DFT results

rhombohedral Sb2SeTe2 (R3m), uniaxial strain ε = -1% along [11-20] by r2SCAN+D3(BJ) -> energy relative to the unstrained cell 0.585 meV/atom, uniaxial stress, positive in tension -0.611 GPa
rhombohedral Na2TaNbO6 (R3), +2% (0001) biaxial strain by PBE -> mean electron effective mass 0.75 m_e
rock-salt aluminum nitride by PBEsol (remark: without LO-TO splitting) -> highest zone-center phonon frequency 478 cm-1; vs measured: AlN (F-43m): highest zone-centre phonon 646 cm⁻¹ (film, infrared spectroscopic ellipsometry)
trigonal Mg4GeSiO8 (P3m1), uniaxial strain ε = +0.8% along [0001] by PBEsol -> hole mass (harmonic mean over directions) 3.663 m_e, energy relative to the unstrained cell 0.589 meV/atom, uniaxial stress, positive in tension 2.395 GPa
orthorhombic W3MoO12 (Amm2), uniaxial strain ε = -1.2% along [010] by PBE -> mean electron effective mass 0.24 m_e
Hf2Zr2TiN5 (R-3m) by PET-OMat-S (machine-learned potential) -> bulk modulus 242 GPa
glaserite K3NaS2O8, -1.2% (10-10) biaxial strain by optB88-vdW (remark: doubtful) -> hole mass (harmonic mean over directions) 5.284 m_e
monoclinic Ag6GeCrS8 (Pm), -1% (010) biaxial strain by PBEsol -> energy relative to the unstrained cell 1.001 meV/atom, mean in-plane stress, positive in tension -0.756 GPa
trigonal Rb3BrI2 (P-3m1), keeping the K3BrI2 lattice by WC -> mean electron effective mass 0.32 m_e
cubic yttrium oxyfluoride (F-43m) by r2SCAN -> volume 13.0 Å³/atom; vs measured: YOF (R-3m): volume 13.10 Å³/atom (diffraction)
Sc3AlN4 (Pmmm) by PBEsol -> bulk modulus 220 GPa
rhombohedral lithium bismuthate (R3c) by PBEsol (remark: doubtful) -> mean electronic relative permittivity 6.779, long-wavelength refractive index (mean over directions) 2.604